{"formula": "CoZn3", "sg": "I4/mmm", "case": "on the lattice of CoPt3", "xc": "optB86b-vdW", "mean density of states in a window of roughly ±0.2 eV centred on E_F [states/eV per atom]": 0.803, "average Fermi velocity [10⁵ m/s]": 3.190, "spin polarization P close to the Fermi level [%]": -46.07, "maximum spin magnetic moment on a single atom [Bohr magnetons]": 0.844}
{"formula": "Ga5RhZr3", "sg": "P-62m", "xc": "LAK", "mean density of states in a window of roughly ±0.2 eV centred on E_F [states/eV per atom]": 0.343}
{"formula": "ZrTiSe2Te2", "sg": "P3m1", "case": "+1% uniaxial strain along [11-20]", "xc": "r2SCAN+D3(BJ)", "mean density of states in a window of roughly ±0.2 eV centred on E_F [states/eV per atom]": 0.273, "strain energy per atom [meV per atom]": 0.651, "tension-positive uniaxial stress [GPa]": 0.839}
{"formula": "TiGaAl2", "sg": "I4/mmm", "xc": "optB88-vdW", "mean density of states in a window of roughly ±0.2 eV centred on E_F [states/eV per atom]": 0.414, "average Fermi velocity [10⁵ m/s]": 5.049}
{"formula": "SnCuNb", "sg": "P6_3/mmc", "xc": "DFT-r2SCAN", "mean density of states in a window of roughly ±0.2 eV centred on E_F [states/eV per atom]": 0.895}
{"formula": "ZnPt4La", "sg": "Cmmm", "xc": "DFT (LDA)", "mean density of states in a window of roughly ±0.2 eV centred on E_F [states/eV per atom]": 0.410}
{"formula": "Cd3AgLa2", "sg": "P-6m2", "xc": "PBEsol+SOC", "mean density of states in a window of roughly ±0.2 eV centred on E_F [states/eV per atom]": 0.715}
{"formula": "Ir2TaTi3", "sg": "Cmmm", "xc": "DFT-HSE06", "mean density of states in a window of roughly ±0.2 eV centred on E_F [states/eV per atom]": 0.365}
{"formula": "TaRu2ZrN4", "sg": "P2/m", "xc": "r2SCAN+rVV10", "mean density of states in a window of roughly ±0.2 eV centred on E_F [states/eV per atom]": 0.362}
{"formula": "IrO2", "sg": "P42/mnm", "case": "+1.12% shear strain between [100] and [001]", "xc": "r2SCAN+D3(BJ)-ATM", "mean density of states in a window of roughly ±0.2 eV centred on E_F [states/eV per atom]": 0.476, "strain energy per atom [meV per atom]": 0.482, "σ_shear [GPa]": 1.303}
{"formula": "Ti3W5", "sg": "P-4m2", "xc": "HISS", "remark": "doubtful", "mean density of states in a window of roughly ±0.2 eV centred on E_F [states/eV per atom]": 0.600}
{"formula": "PbSi4C", "sg": "Imm2", "xc": "DFT-HSE06", "mean density of states in a window of roughly ±0.2 eV centred on E_F [states/eV per atom]": 0.253}
{"formula": "Rh2PdSb", "sg": "I4/mmm", "xc": "DFT-PBEsol", "mean density of states in a window of roughly ±0.2 eV centred on E_F [states/eV per atom]": 0.991, "average Fermi velocity [10⁵ m/s]": 3.158, "G_VRH [GPa]": 58.22, "E_Hill [GPa]": 160.3, "elastic stiffness coefficient c11 [GPa]": 262.7, "elastic stiffness coefficient c12 [GPa]": 184.8}
{"formula": "GaAlY6N2", "sg": "Fm-3m", "case": "+6.75% shear, axes [110] and [001]", "xc": "HISS", "mean density of states in a window of roughly ±0.2 eV centred on E_F [states/eV per atom]": 0.347, "strain energy per atom [meV per atom]": 22.87, "σ_shear [GPa]": 5.067}
{"formula": "AlMn2B2 MAB phase", "case": "(001) biaxial strain, ε = +2%", "xc": "DFT-PBEsol", "mean density of states in a window of roughly ±0.2 eV centred on E_F [states/eV per atom]": 0.558, "spin polarization P close to the Fermi level [%]": 15.32, "maximum spin magnetic moment on a single atom [Bohr magnetons]": 0.444, "strain energy per atom [meV per atom]": 11.62, "mean in-plane stress σ_∥ (positive = tensile) [GPa]": 9.988, "expt.": "unstrained AlMn2B2 (Cmmm): ordered moment = 0.71 μB (for Mn, 1.6 K, neutron powder diffraction)"}
{"formula": "Mn2FeSi", "sg": "F-43m", "xc": "HSE03", "remark": "not the ground state", "mean density of states in a window of roughly ±0.2 eV centred on E_F [states/eV per atom]": 0.611, "spin polarization P close to the Fermi level [%]": -61.93, "maximum spin magnetic moment on a single atom [Bohr magnetons]": 3.993}
{"formula": "NbAuLi", "sg": "Cmme", "case": "at 9 GPa", "xc": "DFT-PBEsol", "mean density of states in a window of roughly ±0.2 eV centred on E_F [states/eV per atom]": 0.509}
{"formula": "TaC2", "sg": "P6/mmm", "case": "on the lattice of TaB2", "xc": "DFT-PBEsol", "mean density of states in a window of roughly ±0.2 eV centred on E_F [states/eV per atom]": 0.479, "average Fermi velocity [10⁵ m/s]": 7.948}
{"formula": "PtTiZr", "sg": "Imma", "xc": "revTPSS", "mean density of states in a window of roughly ±0.2 eV centred on E_F [states/eV per atom]": 0.964}
{"formula": "Ni2Si3", "sg": "P6_3/mmc", "xc": "AM05", "mean density of states in a window of roughly ±0.2 eV centred on E_F [states/eV per atom]": 0.275}
{"formula": "InTi4GeC2", "sg": "P-6m2", "xc": "AM05", "mean density of states in a window of roughly ±0.2 eV centred on E_F [states/eV per atom]": 0.407}
{"formula": "AgV5", "sg": "Cmmm", "xc": "MS-PBEl", "mean density of states in a window of roughly ±0.2 eV centred on E_F [states/eV per atom]": 0.966}
{"formula": "Hf3S", "sg": "R-3c", "xc": "r2SCAN+rVV10", "mean density of states in a window of roughly ±0.2 eV centred on E_F [states/eV per atom]": 0.618}
{"formula": "CsMnSe2", "sg": "I-4m2", "xc": "r2SCAN+SOC", "mean density of states in a window of roughly ±0.2 eV centred on E_F [states/eV per atom]": 0.526, "maximum spin magnetic moment on a single atom [Bohr magnetons]": 4.075, "maximum on-site orbital magnetic moment (absolute value) [Bohr magnetons]": 0.027}
{"formula": "ordered CdS0.5Se0.5", "sg": "I4_1/amd", "xc": "DFT (LDA)", "mean density of states in a window of roughly ±0.2 eV centred on E_F [states/eV per atom]": 0.262}
{"formula": "Pd2SrBaAs2", "sg": "P-3m1", "xc": "SCAN+rVV10", "mean density of states in a window of roughly ±0.2 eV centred on E_F [states/eV per atom]": 0.634}
{"formula": "InNi2Ag", "sg": "P6_3/mmc", "xc": "DFT-PBEsol", "remark": "doubtful: the average over energy may be far from the value at the Fermi level itself, and can even change the other way", "mean density of states in a window of roughly ±0.2 eV centred on E_F [states/eV per atom]": 0.654}
{"formula": "ZnMo", "sg": "P2_1/m", "xc": "r2SCAN+rVV10", "mean density of states in a window of roughly ±0.2 eV centred on E_F [states/eV per atom]": 0.409, "average Fermi velocity [10⁵ m/s]": 4.441}
{"formula": "SnZn2AuBa", "sg": "I4mm", "xc": "MGGAC", "mean density of states in a window of roughly ±0.2 eV centred on E_F [states/eV per atom]": 0.370}
{"formula": "CuIrSr2N2", "sg": "Pmmm", "xc": "DFT-PBEsol", "mean density of states in a window of roughly ±0.2 eV centred on E_F [states/eV per atom]": 0.318, "G_VRH [GPa]": 51.09, "E_Hill [GPa]": 132.1, "Poisson's ratio (Voigt–Reuss–Hill average)": 0.292, "polycrystalline longitudinal elastic wave velocity v_l [km s⁻¹]": 4.901, "v_t (polycrystal) [km s⁻¹]": 2.654}
{"formula": "HfTi2Fe", "sg": "Immm", "xc": "MS0", "mean density of states in a window of roughly ±0.2 eV centred on E_F [states/eV per atom]": 0.848, "average Fermi velocity [10⁵ m/s]": 2.629}
{"formula": "AlCoIrNb", "sg": "F-43m", "xc": "DFT-PBEsol", "mean density of states in a window of roughly ±0.2 eV centred on E_F [states/eV per atom]": 0.325, "average Fermi velocity [10⁵ m/s]": 2.179, "spin polarization P close to the Fermi level [%]": 75.50, "G_VRH [GPa]": 82.23, "E_Hill [GPa]": 220.2, "elastic stiffness coefficient c11 [GPa]": 290.9}